Calculated properties

| crystal | symmetry | system | theory | remark | result | expt. |
|---|---|---|---|---|---|---|
| Cu3Au-type PtCu3 | - | - | SCAN | - | cell parameter a 3.665 Å | a = 3.68 Å (cP4) |
| barium nickel tantalate | #164 | - | r2SCAN+D3 | - | atomic volume 13.4 Å³/atom | volume 13.53 Å³/atom (diffraction) |
| HfRh | Pm-3m | - | revPBE+D3 | - | cell parameter a 3.231 Å | a = 3.227 Å (experimental value quoted from Pearson's Handbook) |
| C15 ZrMo2 | Fd-3m | - | PBE | - | incompressibility 189 GPa | bulk modulus 200.4 GPa (longitudinal and transverse sound velocities) |
| rock-salt BaSe | Fm-3m | - | optB88-vdW | - | incompressibility 39 GPa | bulk modulus 43 GPa (high-pressure x-ray diffraction) |
| CsYZnSe3 | #63 | - | BEEF-vdW | - | atomic volume 31.8 Å³/atom | volume 29.82 Å³/atom (153 K, diffraction) |
| BaSrTi2O6 | Fm-3m | - | revPBE | - | cell parameter a 8.011 Å | - |
| Ba2CoWO6 | #225 | - | HSE06+D3 | - | theoretical smallest direct band-gap energy E_g,dir 3.56 eV | - |
| Cs2W3O9(TeO3) | P63 | - | vdW-DF-cx | - | atomic volume 16.0 Å³/atom | volume 16.03 Å³/atom (296 K, diffraction) |
| antifluorite magnesium stannide | - | - | r2SCAN+D3 | of the electrons alone, at long wavelengths | n 3.85; birefringence magnitude 0.000 | refractive index 4.2 (at 550 nm, approximate value) |
| lithium zinc phosphate | #9 | - | HSE06 | - | cell parameter a 17.319 Å; lattice parameter b 9.785 Å; c-axis lattice parameter 17.212 Å; β 111.00 ° | - |
| CsAg5Te3 | P42/mnm | - | r2SCANh | - | atomic volume 28.1 Å³/atom | volume 27.51 Å³/atom (diffraction) |
| rhenium monosilicide | #198 | - | HSEsol | - | atomic volume 13.2 Å³/atom | volume 13.61 Å³/atom (diffraction) |
| Na2CdGe2Se6 | #9 | - | r2SCAN+D3 | - | cell parameter a 7.529 Å; lattice parameter b 13.206 Å; c-axis lattice parameter 12.102 Å; β 98.44 ° | - |
| Cs3Cu2I5 | #62 | - | BLYP | it relaxed far from the starting structure | atomic volume 52.0 Å³/atom | volume 42.57 Å³/atom (diffraction) |
| pyrite-type silicon diarsenide | - | - | PBE | - | atomic volume 19.0 Å³/atom | volume 18.21 Å³/atom (diffraction) |
| potassium hexafluoroyttrate | #14 | - | HSE06 | the highest polar mode's | transverse optical phonon frequency at the Γ point 406 cm^-1 | - |
| CaC2-type cerium dicarbide | - | - | optB88-vdW | - | atomic volume 15.1 Å³/atom | volume 16.21 Å³/atom (diffraction) |
| xenotime yttrium orthophosphate | - | - | r2SCAN+D3 | - | cell parameter a 6.879 Å; c-axis lattice parameter 6.017 Å | a = 6.885, c = 5.982 Å |
| Be4Si2O7(OH)2 | #36 | - | vdW-DF2 | - | elastic tensor component C33 235 GPa; elastic tensor component C44 90.9 GPa; elastic tensor component C66 61.1 GPa | - |
| potassium fluoride | #225 | using the r²SCAN-relaxed structure | r2SCANh | - | theoretical E_g 7.90 eV | band gap 10.8 eV |
| tetragonal barium acetylide | - | - | vdW-DF2 | - | theoretical smallest direct band-gap energy E_g,dir 2.45 eV | - |
| ZnB12O14(OH)10 | #14 | - | PBE | - | formation energy per atom -1.94 eV/atom | - |
| skutterudite CeOs4P12 | - | - | HSEsol | - | formation energy per atom -0.80 eV/atom | - |